Simulation summary

Task: estimate the EAM (force field) result for Au in Fm-3m (-1.6% uniaxial strain along [001]).
Answer: volume 16.8 Å³ per atom
Experiment gives unstrained Au (Fm-3m) a volume of 16.88 Å³/atom (293 K, diffraction).

Task: estimate the PBE result for MoWC in Pna2<sub>1</sub>, orthorhombic.
Answer: calculated band gap 0.00 eV

Task: estimate the PET-MAD-S 1.6 (machine-learned potential) result for AlIn<sub>3</sub>As<sub>4</sub> in R3m, rhombohedral.
Answer: volume 27.0 Å³ per atom

Task: estimate the PBE0@PBE result for willemite-II Si3N4 in I-43d (-1.2% biaxial strain in the (111) plane).
Answer: calculated smallest direct gap 6.416 eV
In experiments on unstrained Si3N4 (c (cubic), Fd-3m), the band gap is 4.8 eV.

Q: What does PBE0@PBE give for GaIn<sub>3</sub>P<sub>4</sub> in P-43m, cubic?
A: The calculated smallest direct gap is 1.922 eV.
Experiment gives In0.75Ga0.25P (P63mc) a band gap of 1.6 eV (nanostructure, 10 K, photoluminescence assigned to band-to-band emission).

Task: estimate the PET-OMAD-S (machine-learned potential) result for Ta<sub>5</sub>Hf<sub>2</sub>N<sub>7</sub> in C2/m, monoclinic.
Answer: formation energy per atom -1.34 eV atom⁻¹

Q: What does AM05 give for Fe3Co2Ni in P4/mmm (-2.4% biaxial strain in the (001) plane)?
A: The volume is 10.9 Å³ per atom.

Q: What does PBEsol give for AuCa<sub>2</sub>N in Fm-3m, cubic (at 5 GPa)?
A: The calculated smallest direct gap is 0.685 eV.

Q: What does r2SCAN give for Co<sub>5</sub>Ti<sub>3</sub> in Im-3m, cubic?
A: The N(E) within ~0.2 eV of E<sub>F</sub> is 0.606 states/eV per atom, the spin polarization near E<sub>F</sub> is 62.69 % and the largest atomic spin magnetic moment is 1.782 Bohr magnetons.

Q: What does PET-OMat-S (machine-learned potential) give for Al<sub>2</sub>CoTi in R3m, rhombohedral?
A: The formation energy per atom is -0.14 eV atom⁻¹.

Task: estimate the MACE-MPA-0 (machine-learned potential) result for rocksalt SnS.
Answer: formation energy per atom -0.40 eV atom⁻¹
Measurements on SnS (Pnma) find a formation enthalpy of -100 kJ/mol (298 K).

Q: What does PET-OMAD-S (machine-learned potential) give for a two-dimensional structure of PtTe<sub>2</sub> (+4% biaxial strain in its plane)?
A: The strain energy is 28.09 meV atom⁻¹ and the mean normal membrane stress (tension positive) is 2.389 N/m.

Task: estimate the MACE-MPA-0 (machine-learned potential) result for AgCsO in I4/mmm, tetragonal (started as I4/mmm).
Answer: volume 28.2 Å³ per atom
Measurements on it find a volume of 26.96 Å³/atom (diffraction).

Q: What does PBEsol give for TiZrCaBaO<sub>6</sub> in F-43m, cubic?
A: The D<sub>calc</sub> is 5.249 g/cc, the mean NN distance is 2.147 Å, the a is 8.052 Å and the average distance from the Ca site to its 12 nearest neighbors is 2.847 Å.

Q: What does PBEsol give for GaAg in Pm-3m, cubic (on the lattice of IrGa) (remark: without LO-TO splitting)?
A: The maximum zone-center phonon frequency (no LO-TO splitting) is 199 1/cm.

Q: What does r2SCAN give for Ga<sub>2</sub>PAs in P-4m2, tetragonal (-0.5% biaxial strain in the (100) plane)?
A: The lowest q = 0 optical phonon frequency ν<sub>opt</sub> (minus sign if imaginary) is 75.01 1/cm, the mean electronic dielectric constant ε<sub>∞</sub> is 10.28 and the zero-frequency electronic refractive index (directional average) is 3.206.

Q: What does r2SCAN give for MgZnO2 in C2/m (+1.5% biaxial strain in the (001) plane)?
A: The calculated smallest direct gap is 2.940 eV.
Experimentally, MgZnO2 (alloy, P63mc) has a band gap of 4.5 eV (film).

Task: estimate the PET-MAD-S 1.6 (machine-learned potential) result for GaSc<sub>4</sub>N<sub>5</sub> in C2/m, monoclinic (remark: without LO-TO splitting).
Answer: maximum zone-center phonon frequency (no LO-TO splitting) 632 1/cm

Task: estimate the GW (G0W0@PBE) result for HfAl<sub>2</sub>SrO<sub>6</sub> in P4/mmm, tetragonal (at 15 GPa).
Answer: calculated band gap 3.76 eV

Q: What does r2SCAN give for NiTlCs<sub>2</sub>F<sub>6</sub> in Fm-3m, cubic?
A: The total magnetic moment per atom is 0.10 Bohr magnetons per atom.

Q: What does LDA give for a sheet of Ni2AsI?
A: The N(E) within ~0.2 eV of E<sub>F</sub> is 1.600 states/eV per atom and the largest atomic spin magnetic moment is 0.000 Bohr magnetons.

Task: estimate the PBE result for a sheet of NiIBr (+2% biaxial strain in its plane) (remark: doubtful).
Answer: ionization energy 5.20 eV

Task: estimate the r2SCAN result for InSc<sub>2</sub>YN<sub>4</sub> in P4/mmm, tetragonal.
Answer: calculated band gap 0.84 eV

Q: What does PBEsol+SOC give for SnGe<sub>3</sub> in P3m1, trigonal (+4.5% shear strain between [1-100] and [0001])?
A: The N(E) within ~0.2 eV of E<sub>F</sub> is 0.103 states/eV per atom.